Experimentally, unstrained BeO (wurtzite, P63mc) has a band gap of 10.6 eV. Within HSE06@PBE, beta-beryllia ((001) in-plane biaxial strain of -1%) is found to have a calculated bandgap energy of 9.17 eV.